Calculated properties

Task: estimate the DFT (r2SCAN) result for Ta5Os8Ir27 in P-6m2.
Answer: formation energy per atom -0.30 eV atom⁻¹

Q: What does RPBE give for a (010)-oriented surface of Mn5Ge in Cmmm (remark: relaxed again to a volume 9% smaller than its try's)?
A: The DFT-RPBE adsorption energy E_ads of O is -1.36 eV, the DFT-RPBE adsorption energy E_ads of C is 0.55 eV and the RPBE adsorption energy of C relative to that of O is 1.90 eV.

Task: estimate the DFT (r2SCAN) result for Sc12Co2OsSnSi2 in Immm.
Answer: formation energy per atom -0.49 eV atom⁻¹

Task: estimate the DFT (r2SCAN) result for a (111)-oriented surface of zirconium diantimonide in P4/nmm.
Answer: surface formation energy 0.61 J m⁻²

Task: estimate the DFT (r2SCAN) result for Y3O3TeI in P4/nmm.
Answer: shear modulus 27 GPa and Young's modulus of elasticity 66 GPa

Q: What does hybrid DFT (HSE06) give for BeSiAs2 in Pna2_1?
A: The formation energy per atom is -0.28 eV atom⁻¹.

Task: estimate the DFT (r2SCAN) result for a (112)-oriented surface of Y3Sc7O14 in P1.
Answer: surface formation energy 1.40 J m⁻²

Task: estimate the DFT (r2SCAN) result for a (110)-oriented surface of NbMnCo2 in Imm2.
Answer: vacuum work function 4.32 eV

Task: estimate the DFT (r2SCAN) result for a (11-1)-oriented surface of (NH4)3LiSn4F12 in P1.
Answer: surface formation energy 0.10 J m⁻²

Task: estimate the r2SCAN+rVV10 result for Bi12MoSb11Te36 in P1.
Answer: site magnetic moment (max.) 2.21 μB, Js 0.00 T and energy gain of the FM state over the most stable alternative spin configuration -1 meV per magnetic atom

Task: estimate the DFT (r2SCAN) result for TlFe7Sc15GeS32 in Cm.
Answer: shear modulus 28 GPa and Young's modulus of elasticity 75 GPa

Task: estimate the DFT (r2SCAN) result for AgPb2Nb3O10 in Imm2.
Answer: atomic volume 14.0 Å³/atom

Task: estimate the DFT (r2SCAN) result for a (10-12)-oriented surface of Ti3O in P6_222.
Answer: surface formation energy 2.13 J m⁻²

Q: What does DFT (r2SCAN) give for RhIrB2 in P-6m2?
A: The net spin moment is 0.00 μB per atom.

Task: estimate the DFT (r2SCAN) result for the (110) surface of GeO2 in Pbcn.
Answer: surface formation energy 1.27 J m⁻²

Task: estimate the r2SCAN+U result for Gd7Cu16ZnO32 in P1.
Answer: atomic volume 11.0 Å³/atom

Q: What does hybrid DFT (HSE06) give for Y2CBr2 in P-3m1?
A: The theoretical smallest direct gap is 1.66 eV and the theoretical Eg^SOC is 1.52 eV.

Task: estimate the hybrid DFT (HSE06) result for molybdenum(VI) oxide in Fdd2.
Answer: theoretical band gap Eg 4.36 eV
As measured, MoO3 (orthorhombic alpha-MoO3, Pnma) has a band gap of 3.2 eV.

Task: estimate the r2SCAN+rVV10 result for copper monotelluride in P3m1.
Answer: mass density 6.80 g/cm³, cohesive energy (E_coh) 3.34 eV atom⁻¹ and Fermi-level density of states 0.665 per eV per atom
In experiments on CuTe (Pmmn), the cohesive energy is 578 kJ/mol (heats of formation). In experiments on CuTe (orthorhombic, Pmmn), the density is 7.09 g/cm³ (298 K).

Task: estimate the DFT (r2SCAN) result for Ir2Ge3 in P6_3/mmc.
Answer: atomic volume 16.8 Å³/atom

Q: What does DFT (r2SCAN) give for Ca8Ge11OsO32 in C2/m?
A: The atomic volume is 11.8 Å³/atom.

Q: What does r2SCAN+rVV10 give for PdSc2Te2 in I4/mmm?
A: The net spin moment is 0.00 μB per atom.

Q: What does DFT (r2SCAN) give for K3SiF7 in P4/mbm?
A: The area-averaged γ of the equilibrium crystal shape (ECS) is 0.30 J m⁻², the fraction of the Wulff shape covered by the predominant {hkl} family is 54 %, the ECS flatness is 1, the elongation of the equilibrium crystal shape is 1.62, the Wulff shape sphericity Ψ is 0.89 and the 5 nm particle formation energy is -3.292 eV atom⁻¹.

Q: What does a calculation of effective masses (r2SCAN on HSE06's structure, without spin-orbit coupling) give for ZnSnN2 in P3m1?
A: The m*_DOS,e is 0.13 m0, the DOS effective mass md* for holes is 4.45 m0, the average hole effective mass is 0.72 m0, the smallest vertical gap to the next band up among states near the conduction band edge is 3.44 eV, the effective electron mass mn* in the direction of lowest mass is 0.12 m0 and the m*e along the heaviest axis is 0.15 m0.